ordered Sn0.75Si0.25O2 (P2), +3% axial strain in the [100] direction | PBEsol | lattice constant a: 4.724 Å | lattice constant b: 5.527 Å | lattice constant c: 5.022 Å | density: 6.491 g/cm³ | mean distance to the nearest neighbour: 1.905 Å | shortest distance from O to its first shell of neighbours: 1.793 Å
AgCu2Sn (Pmn2_1), -1% isotropic strain within the (001) plane | PBEsol | volume: 15.2 Å³/atom
GeSb2S4 (R3m) | r2SCAN (remark: doubtful: it includes the strain energy of another functional's geometry) | formation energy: -0.19 eV/atom
ordered Hg0.25Cd0.75S0.5Se0.5 (P3m1), +2% isotropic strain within the (0001) plane | SevenNet-l3i5+D3(BJ) (machine-learned potential) | energy relative to the unstrained cell: 5.167 meV/atom | mean in-plane stress, positive in tension: 1.509 GPa
ε-ZrH2 (I4/mmm), at 8 GPa | PBEsol | volume: 8.5 Å³/atom [measured: ZrH2 (I4/mmm) at ambient pressure: volume = 9.13 Å³/atom (diffraction)]
ordered W0.5Mo0.5SSe (P3m1), +1% axial strain in the [11-20] direction | PET-OMAD-S+D3(BJ) (machine-learned potential) | energy relative to the unstrained cell: 1.069 meV/atom | uniaxial stress, positive in tension: 2.005 GPa
AgGaO2 (P4/mmm) | LDA (remark: without LO-TO splitting) | highest zone-center phonon: 663 cm-1 [measured: AgGaO2 (3-layer polytype, R-3m): highest zone-centre phonon = 674 cm⁻¹ (powder, Raman)]
ordered In0.25Ga0.75P (P-43m), lattice parameters set to InGa3As4 values | PBEsol | computed smallest direct gap: 0.173 eV
KFeZr2O6 (Amm2) | HSE06 (remark: not the ground state) | magnetic moment: 0.50 μB/atom
w-BN (P6_3mc), -0.8% isotropic strain within the (11-20) plane | PBEsol (remark: without LO-TO splitting) | highest zone-center phonon: 1128 cm-1 [measured: unstrained BN (hexagonal, P63/mmc): highest zone-centre phonon = 1370 cm⁻¹ (Lorentz oscillator parameters from literature infrared data)]
Na2LiOs2O6 (R-3) | MACE-MPA-0 (machine-learned potential) (remark: doubtful: it relaxed to a cell whose proportions differ from the given one's by over 8%) | formation energy: -1.42 eV/atom
ordered Sc0.25Ga0.5Al0.25N (P-42m) | GW (G₀W₀@PBE) | computed band gap: 3.67 eV